CsCl-type CuTi | LDA | avg. Fermi velocity v_F 2.410 10⁵ m/s | largest local magnetic moment (spin contribution) 0.481 μB
tetragonal Ag-Zn compound AgZn in P4/mmm | PBE+D3(BJ) (remark: doubtful: the k-mesh, or the interpolation on it, may be too coarse) | avg. Fermi velocity v_F 14.77 10⁵ m/s | energy relative to the CsCl-type phase -1.94 meV/atom
trigonal Ag-Au-Sn compound Ag2AuSn in P3m1, +0.5% (0001) biaxial strain | LDA | avg. Fermi velocity v_F 10.84 10⁵ m/s
hexagonal ordered Sn0.5Ge0.5 in P63/mmc | PBEsol | avg. Fermi velocity v_F 9.257 10⁵ m/s
trigonal barium silicide in P-3m1 | r2SCAN (remark: doubtful) | avg. Fermi velocity v_F 5.711 10⁵ m/s
cubic tungsten triselenide in Pm-3m | r2SCAN (remark: doubtful) | avg. Fermi velocity v_F 5.610 10⁵ m/s
trigonal Ag-In compound AgIn in P3m1 | revPBE | avg. Fermi velocity v_F 9.404 10⁵ m/s
B2 MgAg in Pm-3m | PBE (remark: doubtful) | avg. Fermi velocity v_F 12.61 10⁵ m/s
hexagonal Y-Ga compound YGa2 in P6/mmm | PBEsol (remark: doubtful) | avg. Fermi velocity v_F 6.424 10⁵ m/s
L11 CuNi in R-3m | LDA | avg. Fermi velocity v_F 3.641 10⁵ m/s
cubic metallic silver in Fm-3m | r2SCAN | avg. Fermi velocity v_F 14.68 10⁵ m/s | polycrystalline shear modulus in the Voigt-Reuss-Hill approximation 29.77 GPa | polycrystalline Young's modulus (Hill) 81.58 GPa | stiffness matrix element C11 125.6 GPa | stiffness matrix element C12 94.06 GPa | stiffness matrix element C44 45.53 GPa; vs expt.: shear modulus = 29.5 GPa, Young's modulus = 79 GPa (fcc), C11 = 123 GPa, C12 = 92 GPa (cubic, 298 K), C44 = 46.12 GPa (300 K, adiabatic)
tetragonal Fe-Al compound FeAl2 in I4/mmm, fixed RuAl2 cell | PBEsol | avg. Fermi velocity v_F 1.853 10⁵ m/s | polycrystalline shear modulus in the Voigt-Reuss-Hill approximation 81.32 GPa | polycrystalline Young's modulus (Hill) 193.5 GPa | stiffness matrix element C11 170.4 GPa | stiffness matrix element C12 57.23 GPa | stiffness matrix element C13 76.94 GPa
L12 trinickel silicide | LAK | avg. Fermi velocity v_F 1.690 10⁵ m/s
HfTiN2 in P-6m2, on the lattice of HfZrN2 | PBE (remark: doubtful) | avg. Fermi velocity v_F 3.527 10⁵ m/s
B2 PdCu in Pm-3m | r2SCAN | avg. Fermi velocity v_F 4.177 10⁵ m/s
trigonal Pd-Ni compound PdNi2 in P-3m1 | PBEsol | avg. Fermi velocity v_F 2.545 10⁵ m/s | degree of spin polarisation around E_F -77.45 % | polycrystalline shear modulus in the Voigt-Reuss-Hill approximation 88.30 GPa | polycrystalline Young's modulus (Hill) 232.6 GPa | stiffness matrix element C11 346.2 GPa | stiffness matrix element C12 155.6 GPa